Within DFT (r2SCAN), Sr2HfZrO6 (No. 38) (remark: doubtful) is found to have a directionally averaged hole effective mass (harmonic mean) of 1.354 m_e.
YNi2B2C (I4/mmm) was studied in DFT (PBE), where its atomic volume equals 10.9 Å³ per atom.
Within DFT (PBEsol), MoRu (No. 187) (uniaxial strain ε = -2% along [11-20]) is found to have an atomic volume of 14.2 Å³ per atom.
Within PET-MAD-S 1.6 (machine-learned potential), HfZrN2 (No. 156) is found to have an isotropic shear modulus μ (Hill approximation) of 172.9 GPa, an isotropic Young's modulus in the Voigt–Reuss–Hill (VRH) scheme of 412.8 GPa, a maximum zone-centre vibrational frequency of the computational cell of 641.6 cm^-1, a ΔE relative to the P-6m2 ordered structure (17% unlike pairs) of -5.355 meV/atom, a ν (Hill average) of 0.194 and a longitudinal wave speed cL in a polycrystal of 6.586 km/s.
NaLiH2 (No. 123) ((001) biaxial strain, ε = -1%) was studied in DFT (PBEsol), where its (001) out-of-plane strain equals 0.399 %.
Within DFT (r2SCAN), Cu2CoSnSe4 (No. 121) ((110) biaxial strain, ε = -1.2%) is found to have a calculated E_gap of 0.00 eV.
Within DFT (PBEsol), ZrGe2Si3N8 (No. 6) is found to have a calculated minimum direct band gap of 2.545 eV.
Within DFT (r2SCAN), CdZnGe4O10 (No. 38) is found to have an electron effective mass m* of 0.23 m_e.
Mn3CoNi4 (No. 65) was studied in DFT (PBE), where its cell parameter a equals 5.296 Å, its unit-cell parameter b equals 13.55 Å, its unit-cell parameter c equals 2.661 Å, its ρ equals 7.973 g/cm3, its mean nearest-neighbour distance equals 2.509 Å and its minimum distance from Co to its nearest neighbors equals 2.494 Å.
Within DFT (r2SCAN), orthorhombic ZnSiN2 (Pna21) (+0.5% uniaxial strain along [100]) is found to have a cell parameter a of 5.264 Å, a unit-cell parameter b of 6.246 Å, a unit-cell parameter c of 5.022 Å, a ρ of 4.887 g/cm3, a mean nearest-neighbour distance of 1.814 Å and a minimum distance from N to its nearest neighbors of 1.735 Å. Experiment gives ZnSiN2 (Pna21) a = 5.246, b = 6.28, c = 5.022 Å (powder XRD, on the paper's own axes).
Within revPBE, RhCu (No. 187) is found to have a density of states N(E) averaged over approximately EF ± 0.2 eV of 1.300 states/eV per atom, a Fermi velocity averaged over the Fermi surface of 2.853 10⁵ m/s, a spin polarization P close to the Fermi level of -16.01 % and a maximum site-projected spin moment of 0.258 Bohr magnetons.
Within SevenNet-l3i5 (machine-learned potential), TlSrWNbO6 (No. 216) (remark: without LO-TO splitting) is found to have a highest Γ-point phonon frequency of 700 cm^-1.